First-principles data

Re3HSe4 (#2) | r2SCAN+rVV10 | calculated energy band gap: 1.4 eV
MnCoB (Ima2) | r2SCAN | calculated energy band gap: 0.0 eV
Au2Ir2Te5 (#166) | r2SCAN+rVV10 | calculated energy band gap: 0.0 eV
rhombohedral K2Sn2O3 (R-3m) | an optimally tuned hybrid with spin-orbit coupling | calculated energy band gap: 2.4 eV
Co2Pd3Zn4 (#164) | r2SCAN | calculated energy band gap: 0.0 eV
wolframite-type MnMoO4 (#13) | HSE06 | calculated energy band gap: 2.2 eV
CuAs2O4 (P42/mbc) | HSE06+D3 | calculated energy band gap: 3.5 eV
B3O3N (P63/mmc) | HSE06 | calculated energy band gap: 6.8 eV
LiBe4In4Al5Si6N20 (Pc) | HSE06 | calculated energy band gap: 4.5 eV
LaPrAl2O6 (#155) | r2SCAN (remark: 4f levels left out) | calculated energy band gap: 4.4 eV
HgGaTe2Cl (#8) | HSE06 | calculated energy band gap: 1.8 eV
ThCN (#12) | HSE06 | calculated energy band gap: 2.4 eV
CoGa4 (#139) | r2SCAN | calculated energy band gap: 0.0 eV
Be3SiB2 (#137) | r2SCAN | calculated energy band gap: 0.1 eV
Pt4Ge (P4/nmm) | r2SCAN | calculated energy band gap: 0.0 eV
bcc Sn (Im-3m), no spin | r2SCAN+rVV10 | calculated energy band gap: 0.0 eV [lab value: Sn (Fd-3m): band gap 0 eV (at an unstated temperature)]
Ba3SrZn2Ir2O12 (Pn-3m) | HSE06 | calculated energy band gap: 1.7 eV
Cu2MgSiTe4 (R-3m) | r2SCAN+rVV10 | calculated energy band gap: 0.0 eV
TiV2N3 (#164) | r2SCAN | calculated energy band gap: 0.0 eV
Lu2ScCr6N9 (#148) | HSE06 | calculated energy band gap: 2.2 eV
ZrTa2B4 (#71), non-spin-polarized | r2SCAN | calculated energy band gap: 0.0 eV
Ti2AuZnSb3 (#156) | r2SCAN+rVV10 | calculated energy band gap: 0.0 eV
Cu2TiO4 (#2) | r2SCAN+U+rVV10 | calculated energy band gap: 1.1 eV
Zn2Sb2Te5 (#166) | HSEsol | calculated energy band gap: 0.8 eV
CaAl2TaS6 (#4) | r2SCAN | calculated energy band gap: 0.2 eV
KNaTiF6 (P312) | r2SCAN | calculated energy band gap: 5.6 eV
Zn3NiTe5 (Pbam) | r2SCAN+rVV10 | calculated energy band gap: 0.0 eV
AgTiNS (Pmn21) | r2SCAN | calculated energy band gap: 0.7 eV
BiGaO3 (#99) | DD-r2SCANH with spin-orbit coupling | calculated energy band gap: 3.2 eV
AlSi2C2N (#36) | HSE06 | calculated energy band gap: 3.7 eV
Hg2Zn3O5 (C2) | r2SCAN+rVV10 | calculated energy band gap: 1.2 eV
KGaSiO4 (#159) | HSE06 | calculated energy band gap: 5.8 eV